Calculated properties

DFT-PBEsol predicts that niobium nitride (NbN) (F-43m) (at the lattice parameters of HfN) has a calculated bandgap energy of 0.00 eV. As measured, unstrained NbN (Fm-3m) has a band gap of 0 eV (a metal, no gap).
DFT-HSE06 gives ZnHgSeTe (R3m) ((10-10) biaxial strain, ε = -2%) a calculated bandgap energy of 0.56 eV.
DFT-PBE gives a 2D form of Au2FeSiS4 a calculated bandgap energy of 0.29 eV.
DFT-PBEsol gives GaAl4As5 (R3m) (+1% biaxial strain in the (11-20) plane) a calculated bandgap energy of 1.09 eV.
DFT-PBEsol gives CeRhIn5 (P4/mmm) (-3.6% biaxial strain in the (001) plane) a calculated bandgap energy of 0.00 eV. Experiment gives unstrained CeRhIn5 (P4/mmm) a band gap of 0 eV (a metal, no gap).
DFT-HSE06 gives Ti2PbSrO6 (P4/mmm) a calculated bandgap energy of 3.25 eV. When Pb0.5Sr0.5TiO3 (alloy) is measured, the optical gap is 3.55 eV (film).
PBE+D3(BJ) gives GaNaOSe (Pmm2) (P = 2 GPa) a calculated bandgap energy of 0.00 eV.
DFT-PBE predicts that ZnO (P42/mnm) (-1% uniaxial strain along [001]) has a calculated bandgap energy of 0.71 eV. In experiments on unstrained ZnO (phase not stated), the band gap is 3.2 eV (probably optical gap).
PBEsol0 gives Ga3SbAs2 (I-4m2) a calculated bandgap energy of 1.40 eV.
rev-vdW-DF2 predicts that lanthanum dihydride (LaH2) (Fm-3m) (at the lattice parameters of LuH2) has a calculated bandgap energy of 0.00 eV.
PBE+U gives CuSrBaO3 (C2/m) (ordered C2/m structure with 44% unlike-atom pairs) (remark: doubtful: the gap is so narrow that the bands may be crossed or inverted) a calculated bandgap energy of 0.06 eV.
DFT-PBEsol gives Ge2Si (Cmcm) (remark: doubtful: the gap is so narrow that the bands may be crossed or inverted) a calculated bandgap energy of 0.04 eV.
HSE06@PBE gives In3GaSe3S (P3m1) (+1.5% biaxial strain in the (0001) plane, other dimensions held) a calculated bandgap energy of 0.85 eV.
DFT-PBE gives SiGe (P-6m2) (-1.5% (10-10) biaxial strain, out-of-plane dimension fixed) a calculated bandgap energy of 0.27 eV. In experiments on Si0.5Ge0.5 (alloy, amorphous), the optical gap is 1.43 eV (film, hydrogenated a-Si,Ge:H, about 50 at.% Ge, magnetron sputtered, Tauc plot).
PBE+D3(BJ) gives hafnia (HfO2) (P-3m1) a calculated bandgap energy of 4.55 eV. In experiments on HfO2 (phase not stated), the band gap is 5.9 eV.
DFT-PBE gives Ge4SnS3Te2 (I4mm) a calculated bandgap energy of 0.00 eV.
DFT-PBEsol predicts that Y3NiAlS7 (P63) (no spin) has a calculated bandgap energy of 0.00 eV.
HSE06@PBE gives LAO (LaAlO3) (Imma) a calculated bandgap energy of 5.59 eV. When LaAlO3 (amorphous) is measured, the band gap is 5.6 eV.
PBE0 gives Ga3InTeSe3 (P3m1) ((0001) biaxial strain, ε = +0.75%) a calculated bandgap energy of 1.64 eV.
HSE06@PBE predicts that alpha-quartz silica ((0001) biaxial strain, ε = -2%) has a calculated bandgap energy of 7.80 eV. As measured, unstrained SiO2 (quartz, P3121) has a band gap of 9.0 eV (approximate).
DFT-r2SCAN gives Ti3HfSe5O3 (Pmm2) (P = 9 GPa) a calculated bandgap energy of 0.00 eV.
PBE+D3 gives Ga5As4Sb (Imm2) ((010) biaxial strain, ε = +1%) a calculated bandgap energy of 0.16 eV.
optB88-vdW predicts that α-germanium nitride (uniaxially strained by +1% along [0001]) has a calculated bandgap energy of 2.05 eV.
HSE06@PBE predicts that YAl3O6 (C2/m) (-1.2% biaxial strain in the (001) plane) has a calculated bandgap energy of 6.51 eV.